Simulation summary

Formula, Symmetry, System, Theory, Result, observed
NbTa₂O₃(0 0 1) surface, P4/mmm, -, r²SCAN, specific surface energy 1.80 J m-2, -
Ge₃I₄Br₂, Fdd2, -, r2SCAN+rVV10, bulk modulus B 13 GPa, -
fcc Au, -, -, r2SCAN+rVV10, volumetric mass density 18.99 g/cm³; energy above the convex hull of competing phases 2 meV per atom; cohesive energy Ec 3.81 eV per atom; DOS(EF) 0.27 per eV per atom, "density 19.3 g/cm³ (native gold), cohesive energy 368 kJ/mol (heat of sublimation)"
KInO2, R-3m, -, DD-r2SCANH with spin-orbit coupling, calculated band-gap energy 5.12 eV, -
Nb₃NdO₉, Pna2₁, -, r²SCAN, volumetric mass density 6.03 g/cm³; energy above the convex hull of competing phases 8 meV per atom, -
tetragonal CdP₂, -, -, r2SCAN+rVV10, bulk modulus B 65 GPa, -
Ti2BN, I41/amd, -, r²SCAN, V/N 10.1 Å³/atom, -
GeMo₂O₆, P4₂/mnm, -, r²SCAN, volumetric mass density 6.35 g/cm³; energy above the convex hull of competing phases 32 meV per atom; cohesive energy Ec 5.56 eV per atom; DOS(EF) 0.11 per eV per atom, -
Sr₃CaO₈, I4/mcm, -, r²SCAN, net magnetic moment μ 0.00 μB per atom, -
GaAgTe₂, P-4m2, -, r2SCAN+rVV10, V/N 30.2 Å³/atom, GaAgTe2 (I-42d): volume 29.51 Å³/atom (diffraction)
Zn3BN3, P63/m, (11-20) surface, r²SCAN, specific surface energy 0.98 J m-2, -
Ga₂AgLiO₄, P-3m1, -, HSE06, calculated band-gap energy 2.98 eV, -